First-principles data

ordered InTe0.5S0.5 (space group #31), under uniaxial strain of +1% in the [001] direction; DFT (PBEsol) (remark: doubtful: it relaxed to a cell whose proportions differ from the given one's by over 8%); computed smallest direct gap: 1.002 eV
SnGe4Se4Te (space group R3m), +1.5% biaxial strain in the (0001) plane; DFT (r2SCAN); computed smallest direct gap: 0.615 eV
Au3N (space group #221); hybrid DFT (HSE06); computed smallest direct gap: 1.754 eV; directional harmonic mean hole mass ⟨1/mh*⟩⁻¹: 0.195 m0; Hill shear modulus: 27.93 GPa; isotropic Young's modulus in the Voigt–Reuss–Hill (VRH) scheme: 77.13 GPa; elastic stiffness constant C11: 188.8 GPa; elastic stiffness constant C12: 67.63 GPa
MgHgCdS3 (space group #44); HISS+SOC; computed smallest direct gap: 2.431 eV
InAl7As5Sb3 (space group R3m); OFR2; computed smallest direct gap: 0.694 eV
AgScS2 (space group P3m1), on the lattice of AgAlS2; SCAN; computed smallest direct gap: 1.482 eV
ScGa2Al2N5 (space group #160), biaxially strained by +0.5% in the (0001) plane; evGW0@r2SCAN; computed smallest direct gap: 3.914 eV
LiHg2BSe4 (space group #82), biaxially strained by +3% in the (001) plane; SG4; computed smallest direct gap: 0.519 eV
NaLi3B2F10 (space group C2/m); evGW0@r2SCAN; computed smallest direct gap: 12.72 eV
Hf2N2Se (space group #164); DFT (r2SCAN); computed smallest direct gap: 2.189 eV
ScAuO2 (space group #166); evGW0@PBEsol; computed smallest direct gap: 3.268 eV
ordered AlP0.6Sb0.4 (space group #160); PBEsol0; computed smallest direct gap: 1.868 eV
N3SO2F (space group #9), at 0.5 gigapascals; HSE06+D3(BJ); computed smallest direct gap: 6.333 eV
theta-Al2O3 (space group #12); hybrid DFT (HSE06); computed smallest direct gap: 6.889 eV; vs expt.: Al2O3 (R-3c): band gap 8.8 eV
Cd2HgZnS4 (space group #160); hybrid DFT (HSE06); computed smallest direct gap: 1.573 eV
SiC (space group #44), at 8 gigapascals; B3LYP; computed smallest direct gap: 3.189 eV; vs expt.: SiC (cubic, F-43m) at ambient pressure: smallest direct gap 6.0 eV (300 K)
Lu2HfO5 (space group #15), in the unit cell of Lu2TiO5; DFT (r2SCAN); computed smallest direct gap: 5.229 eV
Cs2HfCl4Br2 (space group #12); DFT (PBEsol); computed smallest direct gap: 3.711 eV
CsYIn2I4Br2 (space group P1); evGW0@r2SCAN; computed smallest direct gap: 4.195 eV
zinc-blende Si0.5Ge0.5, [001]–[110] shear strain: +1.2%; r2SCANh; computed smallest direct gap: 2.679 eV; elastic strain energy: 0.747 meV/atom; σ_shear: 0.944 GPa
wulfenite (PbMoO4); hybrid DFT (HSE06); computed smallest direct gap: 3.900 eV
MgSe2 (space group #58), in the unit cell of MgTe2; hybrid DFT (HSE06); computed smallest direct gap: 1.700 eV
Sr3AlPO3 (space group #194); hybrid DFT (HSE06); computed smallest direct gap: 1.660 eV
ordered CdSe0.25Te0.75 (space group #115); hybrid DFT (HSE06); computed smallest direct gap: 1.429 eV